Computed values

At the PBEsol level, AlMo₄Ti (C2/m) shows a V/N of 15 Å³ per atom.
According to PBEsol, AsB₄Ga₂In₂P₇ (P1) (P1 site ordering, fraction of unlike pairs = 32%) has a V/N of 17 Å³ per atom.
According to PBEsol, Co₂GeNb₂Si (P4̄m2) (uniaxial strain ε = -2.4% along [001]) has a theoretical minimum direct energy gap of 1.085 eV.
At the PET-OMat-S (machine-learned potential) level, N₅W₂Zr₃ (P6̄m2) shows a frequency of the lowest Γ-point optical mode (negative values denote imaginary frequencies) of 70.12 cm⁻¹.
At the PBEsol level, Cu₂MgSi₂Zn₃ (P3m1) shows a V/N of 15 Å³ per atom.
According to CHGNet 0.3.0 (machine-learned potential), AsSe₄Tl₃Zn (P1) (biaxial ε∥ = -0.5%, (001) plane) (remark: doubtful: it relaxed to a cell whose proportions differ from the given one's by over 8%) has a strain energy per atom of -0.002 meV/atom and a mean biaxial stress (tension positive) of -0.041 GPa.
According to r²SCAN, Ca₂CuFeO₃Se (P4/nmm) has a near-Fermi-level density of states (DOS, window half-width ≈ 0.4 eV) of 0.186 states/eV per atom, a degree of spin polarisation around EF of -66.76 % and a maximum atom-resolved spin moment of 3.880 Bohr magnetons. Experiment gives Ca2CuFeO3Se (P-42m) an ordered moment of 4.02 μB (for Fe, 8 K, neutron powder diffraction).
According to rev-vdW-DF2, C₂O₄Sn (C2/c) (biaxial ε∥ = -1.5%, (001) plane) has a strain energy per atom of 1.234 meV/atom and a mean biaxial stress (tension positive) of -0.719 GPa.
At the r2SCAN+D3(BJ) level, BrSbSe (P6₃mc) shows an a of 4.014 Å, a lattice parameter c of 12.84 Å, a mass per unit volume of 5.203 g/cm^3 and an average distance from each atom to its closest neighbor of 2.852 Å. As measured, BrSbSe (Pnma) has a density of 5.57 g/cm³ (298 K, X-ray).
According to EAM (force field), NiAg6 (R-3m) has an elastic modulus C11 of 143.5 GPa, an elastic modulus C12 of 82.94 GPa, an elastic modulus C13 of 61.77 GPa, an elastic modulus C33 of 163.1 GPa and an elastic modulus C44 of 9.71 GPa.
At the MGGAC level, Ag2CdSiS2Se2 (C2) (+1.6% uniaxial strain along [010], other dimensions held) shows a theoretical minimum direct energy gap of 1.688 eV.
According to HSE06, Hg₄Mg₂PbS₇ (R3m) has a theoretical energy gap of 1.2 eV.
According to HSE06, C₆Sc₈Zr (R3̄) (1.5 GPa) has a near-Fermi-level density of states (DOS, window half-width ≈ 0.4 eV) of 0.309 states/eV per atom.
According to r2SCAN-L, WMo2Ni (P4/mmm) has a near-Fermi-level density of states (DOS, window half-width ≈ 0.2 eV) of 0.845 states/eV per atom and a Fermi-surface average of vF of 4.971 10⁵ m/s.
According to HSE03, AgLa₂Tb (Imm2) (remark: not the ground state) has a net spin moment of 1.6 μB/atom.
According to PET-MAD-S 1.6 (machine-learned potential), YCo2Si2 (I4/mmm) (at 5 GPa) has a V/N of 14 Å³ per atom.